First-principles data

Compound  Space group  System  Method  Result  measured
trigonal Ba2SrZr2SnO9  P3m1  -  GGA-PBE  a 5.937 Å; c 7.262 Å; crystal density 6.049 g/cc; ⟨d_NN⟩ 2.262 Å; minimum first-shell distance around Sr 2.903 Å; maximum first-shell bond length around strontium 2.977 Å  -
Pd3Bi2Se2  C2/m  +2% biaxial strain in the (100) plane  GGA-PBE  a 11.91 Å; cell parameter along the b axis 8.740 Å; c 8.707 Å; crystal density 9.204 g/cc; ⟨d_NN⟩ 2.602 Å; minimum first-shell distance around Se 2.482 Å  Pd3Bi2Se2 (C2/m): a = 11.748, b = 8.433, c = 8.422 Å (293 K, X-ray powder diffraction, on the paper's own axes)
27R-SiC  R3m  -  GGA-PBEsol  a 3.080 Å; c 68.03 Å; crystal density 3.216 g/cc; ⟨d_NN⟩ 1.886 Å; minimum first-shell distance around C 1.885 Å; maximum first-shell bond length around carbon 1.895 Å  a = 3.073, c = 67.86 Å (27R), density = 3.21 g/cm³ (27R)
tetragonal Ge2SiN4  I-42d  biaxially strained by -1.2% in the (001) plane  GGA-PBEsol  a 6.677 Å; c 6.729 Å; crystal density 5.078 g/cc; ⟨d_NN⟩ 1.775 Å; minimum first-shell distance around Ge 1.851 Å; maximum first-shell bond length around germanium 1.854 Å  -